Computed values

With DFT-HSE06, we obtain for monoclinic GeS₃Si in P2₁/c a calculated VBM–CBM gap of 2.90 eV.
With DFT-HSE06, we obtain for AuIn3O6 in P-1 a calculated VBM–CBM gap of 2.58 eV.
With DFT-r2SCAN, we obtain for tetragonal Be₈P₁₆Si₄Sn₃W in I4̄ a calculated VBM–CBM gap of 0.57 eV.
Calculations on triclinic Ba₄N₄Zr in P1̄ with DFT-HSE06 yield a calculated VBM–CBM gap of 1.84 eV.
Calculations on MgHfN2 in I41/amd (start: r²SCAN) with GW (G0W0@r2SCAN) yield a calculated VBM–CBM gap of 1.94 eV.
Calculations on PbSnTe2 in P4/mmm with DFT-r2SCAN yield a calculated VBM–CBM gap of 0.22 eV.
Calculations on Mg4Se3S in R3m with r2SCAN+rVV10 yield a calculated VBM–CBM gap of 3.32 eV.
With DFT-HSE06, we obtain for HgBe2Te3 in Cc a calculated VBM–CBM gap of 2.12 eV.
With DD-r2SCANH with spin-orbit coupling, we obtain for monoclinic BaCl₅Y in C2/c a calculated VBM–CBM gap of 6.78 eV.
With GW (G0W0@r2SCAN), we obtain for orthorhombic antiperovskite Ca₃OSi in Pnma a calculated VBM–CBM gap of 0.84 eV. In the lab, Ca3OSi (Pnma) shows a band gap of 0.87 eV (powder, diffuse reflectance).
With DFT-r2SCAN, we obtain for orthorhombic PbRhSr in Pnma a calculated VBM–CBM gap of 0.00 eV.
Calculations on chalcopyrite AgAlS₂ with G0W0 with spin-orbit coupling yield a calculated VBM–CBM gap of 3.43 eV. Experiment gives it a band gap of 3.13 eV (chalcopyrite).
With DFT-r2SCAN, we obtain for Gd2S3-type O₃Y₂ a calculated VBM–CBM gap of 3.30 eV. Experimentally, O3Y2 (cubic, Ia-3) has a band gap of 5.6 eV.
Calculations on Ca2Mn2C2N in C2/m with DFT-r2SCAN yield a calculated VBM–CBM gap of 0.00 eV.
With DFT-HSE06, we obtain for trigonal SeTeZr in P3m1 (remark: without spin-orbit coupling) a calculated VBM–CBM gap of 0.28 eV.
With DFT-r2SCAN, we obtain for trigonal As₂CoNi in P3̄m1 a calculated VBM–CBM gap of 0.00 eV.
Calculations on monoclinic Ca₅N₆Si₂ in C2/m with DFT-HSE06 yield a calculated VBM–CBM gap of 3.73 eV.
With DFT-r2SCAN, we obtain for orthorhombic perovskite CaO₃Os a calculated VBM–CBM gap of 0.00 eV.
With DFT-HSE06, we obtain for monoclinic GaAlO3 in C2/m a calculated VBM–CBM gap of 5.14 eV. As measured, GaAlO3 (alloy, R-3c) has a band gap of 6.45 eV (film, XPS energy-loss onset).
Calculations on orthorhombic B₄Mg in Pnma with r2SCAN+rVV10 yield a calculated VBM–CBM gap of 0.42 eV.
Calculations on tetragonal Ga₂Te₅ in I4/m with HSEsol yield a calculated VBM–CBM gap of 1.45 eV. Measurements on Ga2Te5 (I4/m) find a smallest direct gap of 1.36 eV (film, optical absorption corrected for scattering).
With DFT-r2SCAN, we obtain for TlCrTe2 in P-3m1 a calculated VBM–CBM gap of 0.00 eV.
Calculations on rhombohedral LuRbSe₂ in R3̄m with DD-RSH-CAM with spin-orbit coupling yield a calculated VBM–CBM gap of 3.20 eV.
With r2SCAN+rVV10, we obtain for orthorhombic Ag₃AsSe₄ in Pmn2₁ a calculated VBM–CBM gap of 0.33 eV.
With DFT-HSE06, we obtain for monoclinic Gd₂Rb₂Sb₂Se₉ in C2/m a calculated VBM–CBM gap of 1.59 eV.
Calculations on orthorhombic Cu₂Se₂Sr in Pnma with DFT-r2SCAN yield a calculated VBM–CBM gap of 0.84 eV.
With DFT-r2SCAN, we obtain for cubic BeTe₄Zn₃ in P4̄3m a calculated VBM–CBM gap of 2.28 eV.
With DFT-r2SCAN, we obtain for CdMn7O12 in Im-3 a calculated VBM–CBM gap of 0.00 eV.
Calculations on orthorhombic Bi₂O₆Te in Cmce with DFT-HSE06 yield a calculated VBM–CBM gap of 2.84 eV.
With DFT-r2SCAN, we obtain for orthorhombic Ce₄O₄Sn₃ in Amm2 a calculated VBM–CBM gap of 0.00 eV.
With DFT-HSE06, we obtain for BaGd2O4 in Pnma a calculated VBM–CBM gap of 4.68 eV.
Calculations on triclinic La₄O₁₈RuSi₅ in P1 with PBE0 yield a calculated VBM–CBM gap of 3.53 eV.